Calculations on SiBr4 (space group P-43m) with PET-OMat-S+D3(BJ) (machine-learned potential) yield a volume of 35.5 Å^3/atom. In the lab, SiBr4 (P21/c) shows a volume of 33.91 Å³/atom (147 K, diffraction).

With PBE, we obtain for orthorhombic ordered Sn0.125Ge0.875 (space group #38) a volume of 25.5 Å^3/atom.

Calculations on orthorhombic BaFe2S3 (space group #63) (uniaxial [100] strain of -1.5%) with PBE (remark: doubtful) yield a volume of 20.1 Å^3/atom. Experiment gives unstrained BaFe2S3 (Cmcm) a volume of 21.70 Å³/atom (diffraction).

Calculations on hexagonal CuPb3Zr5 (space group #193) with MACE-MPA-0 (machine-learned potential) yield a volume of 22.3 Å^3/atom.

With PBEsol, we obtain for hexagonal InLi2Pb (space group #194) a volume of 24.2 Å^3/atom.

Calculations on Pb2ZrTiO6 (space group P4mm) (+0.8% biaxial strain in the (001) plane) with PET-OMAD-S+D3(BJ) (machine-learned potential) yield a volume of 13.1 Å^3/atom.

Calculations on orthorhombic AuNi5Sn2 (space group #38) (uniaxial [010] strain of -3%) with PET-OMat-S (machine-learned potential) yield a volume of 13.8 Å^3/atom.

Calculations on cubic CsO6Te2 (space group #227) with r2SCAN yield a volume of 15.8 Å^3/atom. When it is measured, the volume is 15.27 Å³/atom (233 K, diffraction).

With PBEsol, we obtain for trigonal AlGaIn2Sb4 (space group #156) (biaxial ε∥ = -1.2%, (0001) plane) a volume of 31.1 Å^3/atom.

Calculations on triclinic ordered BeI1.25Br0.75 (space group #1) with PBE+D3(BJ) yield a volume of 31.1 Å^3/atom.

With Stillinger-Weber (force field), we obtain for wurtzite CdS (space group P63mc) (-1% biaxial strain in the (10-10) plane) a volume of 24.5 Å^3/atom. Experiment gives unstrained CdS (P63mc) a volume of 25.12 Å³/atom (diffraction).

Calculations on monoclinic Al4Ti3 (space group #12) with PBEsol yield a volume of 15.9 Å^3/atom.

With PBE, we obtain for ZB indium monophosphide a volume of 26.4 Å^3/atom. Experiment gives it a volume of 25.27 Å³/atom (diffraction).

Calculations on Mg2GeO4 (space group P-3m1) (+0.5% biaxial strain in the (0001) plane) with MACE-MPA-0 (machine-learned potential) yield a volume of 11.5 Å^3/atom. In the lab, unstrained Mg2GeO4 (Fd-3m) shows a volume of 10.01 Å³/atom (diffraction).

With PET-OMAD-S (machine-learned potential), we obtain for trigonal O9Sr3Ti2Zr (space group #164) (biaxial ε∥ = +1.5%, (11-20) plane) a volume of 12.7 Å^3/atom.

With EAM (force field), we obtain for Ag (space group Fm-3m) a volume of 17.1 Å^3/atom. When it is measured, the volume is 16.87 Å³/atom (diffraction).

Calculations on rhombohedral Co4Rh (space group #166) (uniaxial [0001] strain of +1.5%) with PBEsol yield a volume of 11.3 Å^3/atom.

Calculations on trigonal MoS2Se2W (space group #156) with SevenNet-l3i5+D3(BJ) (machine-learned potential) yield a volume of 18.5 Å^3/atom.

Calculations on Hf2TiC3 (space group P-3m1) with LDA yield a volume of 11.3 Å^3/atom.

With PBE, we obtain for theta-aluminum(III) oxide (space group #12) (biaxial ε∥ = -1%, (001) plane) a volume of 9.5 Å^3/atom. Measurements on unstrained Al2O3 (C2/m) find a volume of 9.37 Å³/atom (diffraction).

With r2SCAN, we obtain for tetragonal HfO4Sn (space group #109) (pressure: 15 GPa) a volume of 11.6 Å^3/atom.

Calculations on γ-Si3N4 (space group Fd-3m) with PBEsol yield a volume of 8.3 Å^3/atom. In the lab, Si3N4 (P63/m) shows a volume of 10.42 Å³/atom (diffraction).

With MACE-MPA-0 (machine-learned potential), we obtain for monoclinic CN2NbTa2 (space group #6) a volume of 11.7 Å^3/atom.

With PBEsol, we obtain for tetragonal FePdPt2 (space group #139) a volume of 14.2 Å^3/atom.